DFT results

BaCd$_2$CTe in P3m1 by DFT (PBE) → lattice parameter a 4.381 angstrom, lattice parameter c 7.986 angstrom, mass per unit volume 6.277 g cm⁻³, ⟨d$_{NN}$⟩ 2.637 angstrom
Sn$_7$C in P$\bar{4}$3m, -4.5% biaxial strain in the (001) plane by DFT (PBE) → atomic volume 30 A^3/atom
ordered KTa$_{0.5}$Nb$_{0.5}$O$_3$ in P4/mmm, -2.4% uniaxial strain along [001] by DFT (PBE) (remark: without LO-TO splitting) → highest Γ-point phonon frequency 882 cm-1
wurtzite GaN in P63mc by GW (G0W0@PBE) → calculated bandgap energy 2.7 eV; vs observed: band gap = 3.44 eV (hexagonal, 298 K)
Ti$_4$MoC$_5$ in R$\bar{3}$m by PET-MAD-S 1.6 (machine-learned potential) (remark: without LO-TO splitting) → highest Γ-point phonon frequency 686 cm-1
gadolinium cuprate (Gd$_2$CuO$_4$) in I4/mmm, -1.5% biaxial strain in the (001) plane by DFT (PBE) → strain component in the direction normal to (001) 0.779 %
ordered Mg$_{0.25}$Cd$_{0.75}$Se in Amm2, -1.5% uniaxial strain along [100] by DFT (PBE) → conduction-band effective mass 0.09 m_e
δ-niobium nitride by DFT (PBEsol) → enthalpy of formation -1.2 eV per atom; vs observed: NbN (hexagonal): formation enthalpy = -56.8 kcal/mol, or -1.23 eV/atom
SrCaNbZrO$_6$ in F$\bar{4}$3m by PET-MAD-S 1.6 (machine-learned potential) → atomic volume 14 A^3/atom
δ-Ni$_3$Sb by DFT (PBE) → lattice parameter a 4.284 angstrom, lattice parameter b 5.332 angstrom, lattice parameter c 4.545 angstrom, mass per unit volume 9.528 g cm⁻³, ⟨d$_{NN}$⟩ 2.591 angstrom, shortest interatomic distance involving Ni 2.585 angstrom; vs observed: a = 4.301, b = 5.35, c = 4.526 Å (diffraction, on the paper's own axes)
Cd$_3$HgZn$_2$S$_6$ in Cm, -1.2% uniaxial strain along [100] by r2SCAN meta-GGA → lattice parameter a 14.82 angstrom, lattice parameter b 4.043 angstrom, lattice parameter c 9.734 angstrom, mass per unit volume 5.094 g cm⁻³, ⟨d$_{NN}$⟩ 2.419 angstrom, shortest S nearest-neighbour distance 2.333 angstrom
MnFeTi$_2$O$_6$ in R3, at 4.5 GPa by DFT (PBEsol) → atomic volume 10 A^3/atom